| formula | symmetry | case | method | remark | calculated energy gap [eV] | measured |
|---|---|---|---|---|---|---|
| tetragonal Mg2SSe | P-4m2 | - | HSE06 | - | 3.83 | - |
| tetragonal GeIn2Se | I-42d | - | HSE06 | - | 0.39 | - |
| rhombohedral In2S4Zn | R3m | - | r2SCAN+rVV10 | - | 0.55 | In2S4Zn (phase not stated): band gap = 2.96 eV (single crystal, 80 K, cathodoluminescence) |
| monoclinic CsGaHgS3 | C2/c | - | r2SCAN+rVV10 | - | 1.99 | - |
| ZrCuPS | P3m1 | - | HSE06 with spin-orbit coupling | - | 0.53 | - |
| tetragonal Au8Hg3O16Zn | P-4 | - | r2SCAN+rVV10 | - | 1.41 | - |
| tetragonal Na2Se4SnZn | I-42m | start: r²SCAN | GW (G0W0 from r2SCAN) | - | 2.86 | - |
| BaLa4Si3O13 | P-3 | - | HSE06 | - | 6.49 | - |
| trigonal LiNbO3 | - | - | HSE06 | - | 5.13 | optical gap = 3.7 eV (single crystal) |
| ZnSnN2 | P3m1 | - | HSE06 | - | 1.77 | - |
| Be2TeS | I-42d | - | DD-r2SCANH with spin-orbit coupling | - | 3.31 | - |
| tetragonal AgFeS2 | I-42d | - | HSE06 | - | 1.88 | AgFeS2 (I-42d): band gap = 0.88 eV (nanostructure, optical measurements on nanowire ensembles) |
| TlAl2As3 | Cmc21 | - | HSE06 | - | 1.46 | - |
| rhombohedral Al2C3Y2 | R-3m | - | r2SCAN | - | 0.00 | - |
| hexagonal HSSm | P63/mmc | - | r2SCANh | 4f levels left out | 3.00 | - |
| monoclinic BiGa3InKNa3Sb15 | Pm | - | HSE06 | - | 0.66 | - |